Simulation summary

Within DFT-PBEsol, La2Sc2InGa2N7 (space group Imm2) is found to have a calculated lowest direct band-gap energy E_dir of 0.524 eV.
Mg2HfTiO6 (space group P4/mmm) was studied in DFT-PBEsol, where its V/N equals 12 Å^3/atom.
AlSc3O6 (space group R3) (uniaxial strain ∥ [0001]: +1.5%) was studied in DFT-PBE, where its mean strain normal to the load axis equals -0.330 %.
Within GW (G0W0 from PBEsol), GeSiO4 (space group Cmmm) is found to have a calculated band gap E_g of 5.6 eV.
Measurements on LaScO3 (Pnma) find a = 5.794, b = 8.095, c = 5.678 Å (295 K, on the paper's own axes) and a density of 5.786 g/cm³ (perovskite, from unit-cell volume). Within DFT-PBEsol, orthorhombic lanthanum scandate is found to have a unit-cell parameter a of 5.764 Å, a unit cell dimension b of 8.039 Å, a cell parameter along the c axis of 5.639 Å, a mass density of 5.894 g cm⁻³ and a mean nearest-neighbour (NN) spacing of 2.144 Å.
Experiment gives Zn0.75Mg0.25S (alloy, P63mc) a band gap of 3.95 eV (film, 300 K, optical transmission). MgZn3S4 (space group P-43m) (under biaxial strain of -1.5% in the (111) plane, other dimensions fixed) was studied in HSE06@PBE, where its calculated band gap E_g equals 3.5 eV.
Within DFT-PBE, CuAu-ordered InGaSb2 is found to have a unit-cell parameter a of 4.537 Å, a cell parameter along the c axis of 6.450 Å, a mass density of 5.355 g cm⁻³ and a mean nearest-neighbour (NN) spacing of 2.753 Å.
Within DFT-r2SCAN, Tl2ZnTiS4 (space group C2/m) is found to have a V/N of 22 Å^3/atom.
rhombohedral LaFeO3 (space group R-3c) (spins alternating (0001) planes) was studied in WC (remark: doubtful: it includes the strain energy of another functional's geometry), where its total energy with respect to the ferromagnetically initialised solution equals -28.46 meV per Fe atom.
Within LDA+U, NiPtF6 (space group R-3) is found to have a maximum atom-resolved spin moment of 1.712 μB.
Within DFT-r2SCAN, MgZn2O3 (space group P3m1) is found to have a V/N of 12 Å^3/atom.
Hf2NbCN2 (space group Immm) was studied in DFT-PBEsol, where its V/N equals 11 Å^3/atom.
SnSi9 (space group I-4) (lattice parameters set to GeSi9 values) was studied in DFT-r2SCAN (remark: doubtful), where its CBM effective mass equals 0.26 m_e.
Within DFT-PBE, BeZnS2 (space group P3m1) (+3% (0001) biaxial strain) is found to have a lowest zone-center optical phonon frequency (negative if imaginary) of 112.6 cm^-1 and an average ε_∞ of 5.485.
TaSiC2 (space group P6_3mc) was studied in PET-MAD-S 1.6 (machine-learned potential) (remark: without LO-TO splitting), where its ω_max(Γ) equals 776 cm^-1.
Fe3C4 (space group Fd-3m) was studied in DFT-PBEsol, where its near-Fermi-level density of states (DOS, window half-width ≈ 0.4 eV) equals 0.834 states/eV per atom, its spin polarisation in the vicinity of the Fermi level equals 18.42 % and its maximum atom-resolved spin moment equals 1.316 μB.